DFT results

Ag$_{2}$SiO$_{3}$ (space group Cmcm, orthorhombic) | DFT (PBEsol) | calculated smallest direct gap: 0.979 eV
Ag$_{2}$GeO$_{2}$ (space group C2/c, monoclinic), +2% axial strain in the [001] direction | DFT (PBEsol) | calculated smallest direct gap: 1.507 eV
TlRbH$_{2}$ (space group P4/mmm, tetragonal), at the lattice parameters of CsRbH$_{2}$ | hybrid DFT (HSE06) | calculated smallest direct gap: 1.623 eV
Ca$_{2}$F$_{3}$Cl (space group R3m, rhombohedral) | DFT (r2SCAN) | calculated smallest direct gap: 6.713 eV
MgSiO$_{3}$ (space group Ibam, orthorhombic) | revPBE | calculated smallest direct gap: 4.896 eV [experiment: MgSiO3 (enstatite, Pbca): band gap 8.8 eV (300 K, normal-incidence specular reflectance)]
LaOI (space group P4/nmm, tetragonal) | GW (G0W0 from PBE) (remark: doubtful) | calculated smallest direct gap: 6.084 eV [experiment: band gap 4.82 eV (powder, diffuse reflectance)]
Mg$_{2}$SiO$_{4}$ (space group P$\bar{3}$m1, trigonal) | DFT (r2SCAN) | calculated smallest direct gap: 5.625 eV [experiment: Mg2SiO4 (forsterite, olivine, Pnma): band gap 8.8 eV (approximate)]
MgTaNbO$_{6}$ (space group P4$_{2}$nm, tetragonal) | DFT (PBEsol) | calculated smallest direct gap: 2.552 eV
PbTi$_{2}$SiO$_{8}$ (space group P3m1, trigonal) | PBEsol0 | calculated smallest direct gap: 3.977 eV
Ga2TeSe (space group P-3m1), -0.75% uniaxial strain along [1-100] | PBE0 | calculated smallest direct gap: 1.871 eV [experiment: GaTe0.5Se0.5 (alloy, monoclinic, C2/m): band gap 1.8 eV (nanostructure, photoluminescence)]
TiO$_{2}$ (space group P3$_{2}$21, trigonal) | DFT (LDA) | calculated smallest direct gap: 3.541 eV [experiment: TiO2 (anatase, I41/amd): smallest direct gap 3.5 eV]
CdZnTe$_{2}$ (space group I$\bar{4}$2d, tetragonal) | DFT (PBE) | calculated smallest direct gap: 0.800 eV
cubic perovskite CaSnO$_{3}$ | PBE0 | calculated smallest direct gap: 5.311 eV
CuInC2O6 (space group R-3), +1.5% biaxial strain in the (0001) plane | DFT (PBE) | calculated smallest direct gap: 0.240 eV
Cd$_{5}$ZnSSe$_{5}$ (space group Pm, monoclinic), +2.4% axial strain in the [010] direction | HSE06@PBE | calculated smallest direct gap: 1.289 eV
KLaSn2O6 (space group P4/mmm) | DFT (r2SCAN) | calculated smallest direct gap: 2.829 eV
GeCO$_{4}$ (space group C2, monoclinic) | HSEsol | calculated smallest direct gap: 4.460 eV
AgPbLaTeO$_{6}$ (space group F$\bar{4}$3m, cubic) | HSE06@PBE | calculated smallest direct gap: 2.655 eV
HfZrTi$_{2}$Se$_{8}$ (space group Pmm2, orthorhombic), applied [100]–[010] shear of +1.8% | GFN1-xTB (tight binding) (remark: doubtful: it relaxed to a cell whose proportions differ from the given one's by over 8%) | calculated smallest direct gap: 0.072 eV
BiSbTe3, sheet, +0.8% biaxial strain in its plane | PBE0@PBE | calculated smallest direct gap: 1.938 eV
ZrHfO$_{4}$ (space group P$\bar{4}$m2, tetragonal), (001) biaxial strain, ε = +1% | HSE06@PBE | calculated smallest direct gap: 6.201 eV
Y3AlN4 (space group Pm-3m) | LAK | calculated smallest direct gap: 0.370 eV
In$_{5}$Ga$_{3}$Te$_{8}$ (space group C2, monoclinic) | HSE06@PBE | calculated smallest direct gap: 0.705 eV
KNiPS$_{4}$ (space group P4$_{2}$/mnm, tetragonal) | WC | calculated smallest direct gap: 0.895 eV